Computed values

RbPd2O4 (P2/m) by r2SCAN meta-GGA => computed E_gap 0.9 eV
Pb₂Ru₄Zr₃Np₃ (P4/mmm, tetragonal) by DFT (PBE) => highest magnetic moment on any atom 4.29 μ_B, spontaneous magnetization 0.12 T, Fermi-level spin polarization magnitude 39 %, energy gain of the FM state over the most stable alternative spin configuration -25 meV per magnetic atom
HfP₂ (Pnma, orthorhombic) by r2SCAN+rVV10 => ρ_calc 8.18 g/cc, energy relative to the most stable decomposition products -72 meV per atom, cohesive energy per atom 5.64 eV/atom, total DOS at the Fermi energy 0.12 per eV per atom; vs experiment: density 8.165 g/cm³ (X-ray)
CsSi (C2/c, monoclinic) by r2SCAN+rVV10 => magnetic moment per atom 0.0 μB per atom
TlZrCo₂ (Fm-3m, cubic) by r2SCAN meta-GGA => magnetic moment per atom 0.0 μB per atom
Li7Rh (Cmm2) by r2SCAN meta-GGA => magnetic moment per atom 0.0 μB per atom
AlLaSi (I4₁md, tetragonal) by r2SCAN meta-GGA => formation energy from the elements -0.7 eV/atom
MoPO₄ (Cmcm, orthorhombic) by HSE06 hybrid DFT => computed E_gap 3.4 eV
Hf₂KO₃N (Cmcm, orthorhombic) by DFT (PBE) => magnetic moment per atom 0.0 μB per atom
Tl₃CrO₈ (I-42m, tetragonal) by r2SCAN+U => formation energy from the elements -0.8 eV/atom
hexagonal FeInO3 (P63/mmc) by r2SCAN+U => highest magnetic moment on any atom 3.84 μ_B, spontaneous magnetization 0.00 T, energy gain of the FM state over the most stable alternative spin configuration -188.8 meV per magnetic atom
HgO (Pbcm, orthorhombic) by HSE06 hybrid DFT => computed E_gap 2.7 eV; vs experiment: HgO (montroydite, Pnma): band gap 1.9 eV
AgHgVO4 (Pc) by r2SCAN meta-GGA => shear modulus G 9 GPa, E 25 GPa
stannite SnZnCu₂Se₄ by r2SCAN+rVV10 => formation energy from the elements -0.5 eV/atom; vs experiment: SnZnCu2Se4 (I-4): formation enthalpy -391.91 kJ/mol (298 K, calorimetry from elements)
Eu₂CaTe₃ (P-3m1, trigonal) by r2SCAN meta-GGA (remark: the magnetic order is undecided) => magnetic moment per atom 2.3 μB per atom
LiVSi2O6 (C2/c) by r2SCAN+U => ferromagnetic stabilization energy at fixed geometry -19.6 meV per magnetic atom, shift in FM stabilisation energy relative to antiparallel order for each 1% of volume expansion 2.84 meV per magnetic atom, relative volume difference between parallel and antiparallel spin alignments (parallel minus antiparallel) 0.33 %, FM/AFM ratio of local magnetic moment magnitudes 1.01, absolute value of the change in E(↑↓) − E(↑↑) for a volume expansion of 1% 2.84 meV per magnetic atom, magnitude of ΔV/V needed to equalise the energies of the two magnetic phases 5.5 %
AgSbCl₆ (R-3, rhombohedral) by r2SCAN meta-GGA => cell volume per atom 26 Å³ per atom
ZrLaSbO₆ (P6₃22, hexagonal) by HSE06 hybrid DFT => computed E_gap 5.3 eV
NaHSe (Cc, monoclinic) by r2SCAN meta-GGA => magnetic moment per atom 0.0 μB per atom
CuIr₃Tm₂ (R-3m, rhombohedral) by r2SCAN meta-GGA => ρ_calc 16.02 g/cc, energy relative to the most stable decomposition products 20 meV per atom, total DOS at the Fermi energy 0.71 per eV per atom
ZrCl₃ (P-62m, hexagonal) by r2SCAN+rVV10 => ρ_calc 3.11 g/cc, cohesive energy per atom 4.59 eV/atom; vs experiment: ZrCl3 (phase not stated): density 3 g/cm³ (291 K)
TlS (Pnma) by r2SCAN+rVV10 => computed E_gap 1.4 eV; vs experiment: TlS (I4/mcm): band gap 0.94 eV (thermal gap from electrical transport)
PdGeF₈ (C2/c, monoclinic) by DFT (PBE) => formation energy from the elements -1.7 eV/atom
SnPtRhLuSi (P4/nmm, tetragonal) by r2SCAN meta-GGA => ρ_calc 11.25 g/cc, cohesive energy per atom 5.67 eV/atom, total DOS at the Fermi energy 0.35 per eV per atom
Co₅Pm (P6/mmm, hexagonal) by r2SCAN meta-GGA (remark: 4f levels left out) => computed E_gap 0.0 eV
CsClO4 (P21/m) by HSE06 hybrid DFT => computed E_gap 7.7 eV
Fe₃CeSi₂ (P6/mmm, hexagonal) by r2SCAN meta-GGA => magnetic moment per atom 0.0 μB per atom
VBaCs₂I₆ (P31c, trigonal) by DFT (PBE) => formation energy from the elements -1.3 eV/atom
SnMgYb (P6₃mc, hexagonal) by r2SCAN meta-GGA => formation energy from the elements -0.6 eV/atom
PdNi₂O₄ (Fd-3m, cubic) by r2SCAN meta-GGA => formation energy from the elements -0.8 eV/atom
VTa₂FeO₈ (Imm2, orthorhombic) by r2SCAN+U => magnetic moment per atom 0.2 μB per atom
GeAsH₃Br₄ (P1, triclinic) by r2SCAN+D4 => computed Eg (direct) 3.48 eV